First-principles data

The (100) face of HfO4Zr [P21] (t_film = 15.3 Å) was studied in DFT-PBE, where its surface energy equals 1.50 J/m².
HfO4Si [P21] was studied in DFT-PBE (remark: doubtful: it includes the strain energy of another functional's geometry), where its formation energy equals -3.02 eV per atom. Experimentally, HfO4Si (hafnon (zircon structure), I41/amd) has a formation enthalpy of -2050.6 kJ/mol (298 K, drop solution calorimetry).
The (110) face of Fe2PdPt [Pmmm] (t_film = 8.7 Å) was studied in DFT-PBE, where its density of states within about 0.2 eV of the Fermi level equals 0.896 states/eV per atom, its spin polarisation near the Fermi level equals -59.07 % and its largest spin moment on one atom equals 3.041 μB.
A two-dimensional crystal of BeCSiTe [R3m] (2 layers thick) was studied in PBE+D3(BJ), where its cleavage energy equals 0.64 J/m².
The (001) face of rutile CrO2 [P42/mnm] (t_film = 5.8 Å) was studied in DFT (r2SCAN), where its electron affinity equals 5.71 eV.
C3GeSi4 [Pmm2] was studied in DFT (LDA), where its density of states within about 0.4 eV of the Fermi level equals 0.103 states/eV per atom.
Within DFT-PBE, HfTa3O8 [I4/mmm] (remark: doubtful: it includes the strain energy of another functional's geometry) is found to have a formation energy of -2.63 eV per atom.
Within PW91, Pd4S3Te5 [R3] is found to have a density of states within about 0.4 eV of the Fermi level of 0.571 states/eV per atom.
In5AlN4P2 [Cm] was studied in SCAN (remark: doubtful: it includes the strain energy of another functional's geometry), where its formation energy equals -0.22 eV per atom.
The (110) face of zinc-blende AsGa (t_film = 14.2 Å) was studied in DFT-PBE, where its ionization energy equals 4.91 eV. When the (110) surface of AsGa (F-43m) is measured, the ionisation energy is 5.5 eV (zinc blende, single crystal, (110) face, cleaved in UHV).
Within DFT-PBE, a Sn_Al center (site 1 of 2) in Al2InO6Sc [R3] (1/8 substitution) is found to have a substitution energy of 5.77 eV.
Within DFT-PBEsol, the (010) face of Co4GeSi [P21/m] (t_film = 3.7 Å) is found to have a theoretical band gap of 0.00 eV.
C2K2Pd [P-3m1] was studied in HSE06@PBE, where its theoretical band gap equals 2.37 eV. As measured, it has an optical gap of 2.55 eV (at the absorption edge's inflection point, at an unstated temperature, by diffuse reflectance, on a powder).
Within DFT (r2SCAN), Ge2PbSi [Pmn21] is found to have a density of states within about 0.2 eV of the Fermi level of 0.090 states/eV per atom.
A Se_P center in a sheet of BrPZn2 (doped with 25% selenium) was studied in DFT-PBEsol (remark: doubtful), where its work function equals 2.87 eV.
A Se_P center (next to 6 Al) in Al2P3Sc [P-6m2] (1/12 substitution) was studied in DFT (LDA) (remark: doubtful: the average over energy may be far from the value at the Fermi level itself, and can even change the other way), where its density of states within about 0.4 eV of the Fermi level equals 0.227 states/eV per atom.